Pt2Cu3Ag3 (R-3m, No. 166) (SL with (m, n) = (2, 2)) was studied in DFT (r2SCAN), where its atomic volume equals 14.7 Å³/atom.
Cu3Ag3Al2 (Pmm2) (1 + 1 superlattice) was studied in SevenNet-l3i5 (machine-learned potential), where its atomic volume equals 14.9 Å³/atom.
Within hybrid DFT (HSE06), Sn3Pb3Se2Te4 (Pm) is found to have an atomic volume of 32.1 Å³/atom.
Measurements on TiSe (P63/mmc) find a volume of 17.06 Å³/atom (diffraction). Within DFT (PBEsol), NiAs-type TiSe is found to have an atomic volume of 16.5 Å³/atom.
Within DFT (PBEsol), VW3 (Immm, No. 71) is found to have an atomic volume of 15.0 Å³/atom.
Within DFT (r2SCAN), K2AlInSb2 (P2/m, No. 10) (SL with (m, n) = (2, 2)) is found to have an atomic volume of 34.8 Å³/atom.
Within PET-OMat-S (machine-learned potential), TaCoIr (Pmmm, No. 47) (SL with (m, n) = (1, 1)) is found to have an atomic volume of 14.3 Å³/atom.
Within LAK, MoAs (I41md, No. 109) is found to have an atomic volume of 16.7 Å³/atom.
La2Rh2Pd2BiSbAs2 (P21/m, No. 11) (SL with (m, n) = (2, 2)) was studied in DFT (r2SCAN), where its atomic volume equals 21.2 Å³/atom.
TaTiCo2 (P4/mmm, No. 123) (SL with (m, n) = (1, 1)) was studied in EAM (force field), where its atomic volume equals 14.1 Å³/atom.
Within MACE-MPA-0 (machine-learned potential), Mg2PdCu3 (R-3m) is found to have an atomic volume of 15.2 Å³/atom.
Li2SiS3 (Cc) was studied in SevenNet-0 (machine-learned potential), where its atomic volume equals 20.1 Å³/atom.
Within PET-OMAD-S (machine-learned potential), Y3PSbAs (P4/mmm, No. 123) (SL with (m, n) = (1, 1)) is found to have an atomic volume of 24.8 Å³/atom.
Within DFT (PBEsol), SrCaMgH6 (P3m1, No. 156) (SL with (m, n) = (1, 1)) is found to have an atomic volume of 10.9 Å³/atom.
NbMoW6 (Pmmm, No. 47) (SL with (m, n) = (1, 1)) was studied in DFT (PBEsol), where its atomic volume equals 15.8 Å³/atom.
AlGaN2 (P-4m2, No. 115) (SL with (m, n) = (3, 3)) was studied in DFT (PBEsol), where its atomic volume equals 10.9 Å³/atom.